Computed values

## AlBN$_2$ [P-4m2], (110) plane strained biaxially by +1%
HSE06@PBE results
calculated smallest direct gap: 4.441 eV

## zinc-blende AlAs, under uniaxial strain of +3% in the [001] direction
PBE results
calculated smallest direct gap: 1.587 eV
experiment: unstrained AlAs (zincblende, F-43m): smallest direct gap 3.02 eV (300 K)

## BaCO$_3$ [R3m], under uniaxial strain of +4.5% in the [0001] direction
HSE06@PBE results
calculated smallest direct gap: 6.453 eV

## Li$_3$As [Fm-3m]
GW (G₀W₀@PBE) results
calculated smallest direct gap: 3.371 eV

## β-SiC, pressurized to 2 GPa
GW (G₀W₀@PBE) results
calculated smallest direct gap: 5.638 eV
experiment: SiC (3C, F-43m) at ambient pressure: smallest direct gap 6.0 eV (298 K)

## TiSiC$_2$ [P3m1], under uniaxial strain of +2% in the [1-100] direction
PBEsol results
remark: doubtful: the k-points may have missed a band edge, or a crossing of bands
calculated smallest direct gap: 1.075 eV

## Y2O2S [P-3m1], on the lattice of La2O2S
PBE results
calculated smallest direct gap: 2.721 eV

## perovskite KTaO$_3$
GW (G₀W₀@LDA) results
calculated smallest direct gap: 4.295 eV
experiment: smallest direct gap 4.35 eV (single crystal, spectroscopic ellipsometry)

## RbBiS$_2$ [R-3m]
GW (G₀W₀@PBE) results
calculated smallest direct gap: 2.489 eV

## ordered Sc$_{0.25}$In$_{0.5}$Al$_{0.25}$N [Cmmm]
rSCAN results
calculated smallest direct gap: 1.564 eV

## B1 RbF
GW (G₀W₀@PBE) results
calculated smallest direct gap: 9.111 eV
experiment: band gap 10.5 eV (rocksalt, 80 K, direct, Γ15(3/2)-Γ1 interband threshold, optical absorption)

## InAlP2 [P-4m2], on the lattice of GaAlP2
HSE06@PBE results
calculated smallest direct gap: 2.449 eV
experiment: Al0.5In0.5P (alloy, F-43m): smallest direct gap 2.61 eV (film, 6e+17 carriers per cm³, p-type cladding layer in laser structure, photoreflectance)